First-principles data

compound & symmetry & functional & volume [Å^3/atom] & measured \\
\hline
orthorhombic NbCo & Pmma, no. 51 & mBEEF & 13.6 & - \\
orthorhombic Nb4Pt & Fmmm, no. 69 & DFT-PBEsol & 16.9 & - \\
orthorhombic WIrO4 & Cmmm, no. 65 & DFT-PBEsol & 10.9 & - \\
rock-salt magnesium oxide & - & LC-ωPBE & 9.2 & volume = 9.34 Å³/atom (diffraction) \\